Simulation summary

Formula & Space group & Case & observed & Method & Remark & Result \\
\hline
CrSBr (chromium sulfur bromide) & No. 59 & uniaxial ε_[001] = +1.6%, ε_⊥ = 0 & CrSBr (Pmmn): ordered moment = 3.09 μB (for Cr, at 1.8 K, by neutron diffraction, on a powder) & rev-vdW-DF2 & - & largest atomic spin magnetic moment 2.887 μ_B; E(ε) − E(0) 0.238 meV/atom; stress along the uniaxial loading direction (positive for tension) 0.345 GPa \\
NdGaGe & P-6m2 & - & - & DFT (PBE) & not the ground state & magnetization M 1.2 μB per atom \\
AgAuSn & No. 139 & - & - & DFT (PBEsol) & - & lowest optical phonon frequency at Γ (imaginary shown as negative) 39.33 cm⁻¹ \\
zinc-blende gallium(III) arsenide & No. 216 & - & bulk modulus = 75 GPa (cubic) & DFT-LDA & - & bulk modulus K 74 GPa \\
Zn4PTe2Br & No. 25 & - & - & DFT (PBEsol) & - & m_e* 0.11 m_0 \\
cubic tricesium hexafluoroaluminate & - & [111] axis strained uniaxially by +2% & unstrained Cs3AlF6 (Fm-3m): volume = 20.26 Å³/atom (diffraction) & DFT (PBE) & - & mean atomic volume 21 Å3/atom \\
MoPb2 & No. 180 & - & - & r2SCAN meta-GGA & - & bulk modulus K 100 GPa \\
Al2GeSiO7 & Cm & - & - & DFT (PBEsol) & - & m_e* 0.44 m_0 \\
YTi2Pb2Sb & No. 99 & at 2 GPa & - & r2SCAN meta-GGA & - & near-Fermi-level density of states (DOS, window half-width ≈ 0.2 eV) 0.814 states/eV per atom \\
CdHgCl2Br2 & No. 11 & P21/m ordered phase, 67% dissimilar pairs & - & PBE+D3(BJ) & - & ΔE_f -0.9 eV per atom \\
Pb2YTaF12 & No. 21 & - & - & BLYP & doubtful & hole effective mass m_h* harmonically averaged over directions 1.108 m_0 \\
Rb2Ni3S4 & No. 69 & [010] axis strained uniaxially by -2.25% & - & DFT (PBEsol) & - & lowest optical phonon frequency at Γ (imaginary shown as negative) 69.79 cm⁻¹ \\
Cd2Ga2O5 & No. 164 & at 2 GPa & - & DFT-LDA & - & mean atomic volume 11 Å3/atom \\
Pb4S3Te & No. 166 & - & - & r2SCAN meta-GGA & - & ΔE_f -0.6 eV per atom \\
Cs2InGaSe4 & No. 121 & - & - & DFT-LDA & - & hole effective mass m_h* harmonically averaged over directions 0.508 m_0 \\
MgCuSbBr & No. 123 & - & - & DFT-LDA & without LO-TO splitting & highest-frequency Γ mode without LO–TO splitting 243 cm⁻¹ \\
ZnSiN2 & P3m1 & -1% uniaxial strain along [0001] & - & DFT-LDA & - & m_e* 0.29 m_0 \\
Ga2AlN3 & No. 8 & - & - & MACE-MPA-0 (machine-learned potential) & - & mean atomic volume 11 Å3/atom \\
delta-Ni2Al3 & - & - & formation enthalpy = -282.4 kJ/mol (hexagonal, 298 K) & vdW-DF-cx & doubtful: it includes the strain energy of another functional's geometry & ΔE_f -0.6 eV per atom \\
NbWGeSi3 & No. 38 & - & - & rev-vdW-DF2 & - & calculated VBM–CBM gap 0.0 eV \\
FeI3O9 & No. 173 & - & FeI3O9 (phase not stated): density = 4.8 g/cm³ (293 K) & DFT (PBE) & not the ground state & lattice parameter along the a axis 9.335 Å; c-axis lattice parameter 5.410 Å; ρ_calc 4.722 g cm⁻³; mean NN distance 1.852 Å; shortest center-to-vertex distance in the O coordination polyhedron 1.802 Å; longest O bond length in the first coordination shell 2.041 Å \\
Ti4CN3 & Pmmm & at 3 GPa & - & DFT (PBE) & - & near-Fermi-level density of states (DOS, window half-width ≈ 0.4 eV) 0.353 states/eV per atom \\
RuBi2FeO6 & C2/m & - & - & SCAN & doubtful & near-Fermi-level density of states (DOS, window half-width ≈ 0.2 eV) 0.393 states/eV per atom; spin polarization ratio near the Fermi energy -20.07 %; largest atomic spin magnetic moment 3.909 μ_B \\
NiLiF3 & No. 221 & - & - & MACE-MPA-0 (machine-learned potential) & - & mean atomic volume 13 Å3/atom \\
NaCl & Fm-3m & on the lattice of NaBr & NaCl (Fm-3m): highest zone-centre phonon = 164 cm⁻¹ (film, far-infrared transmission) & PBE+D3 & without LO-TO splitting & highest-frequency Γ mode without LO–TO splitting 81 cm⁻¹ \\
rutile hafnium dioxide & No. 136 & [110] axis strained uniaxially by +1% & unstrained HfO2 (phase not stated): static permittivity = 25 (298 K) & DFT (PBEsol) & - & total (electronic + ionic) dielectric constant 27 \\
In2Ga2AlN5 & No. 44 & - & - & DFT (PBE) & - & m_e* 0.13 m_0 \\
LiCl & P63mc & - & LiCl (Fm-3m): highest zone-centre phonon = 201 cm⁻¹ (film, far-infrared transmission) & DFT (PBEsol) & without LO-TO splitting & highest-frequency Γ mode without LO–TO splitting 373 cm⁻¹ \\
Ni3Fe & No. 166 & - & Ni3Fe (phase not stated): ordered moment = 2.97 μB (for Fe, ordered alloy, order about 0.9 assumed, neutron diffraction) & vdW-DF & - & near-Fermi-level density of states (DOS, window half-width ≈ 0.2 eV) 1.161 states/eV per atom; Fermi-surface average of v_F 2.788 10⁵ m/s; spin polarization ratio near the Fermi energy -67.95 %; largest atomic spin magnetic moment 2.495 μ_B \\
SiGe & No. 156 & ε_biax = +2% in the (10-10) plane & - & r2SCAN meta-GGA & - & m_e* 0.30 m_0 \\
wurtzite mercuric sulfide & No. 186 & - & HgS (red HgS, P3121): band gap = 2.1 eV & PBE0 & - & calculated VBM–CBM gap 1.1 eV \\
YGa2 & No. 191 & [0001] axis strained uniaxially by +1.5% & unstrained YGa2 (P6/mmm): volume = 21.05 Å³/atom (diffraction) & MACE-MPA-0 (machine-learned potential) & - & mean atomic volume 21 Å3/atom \\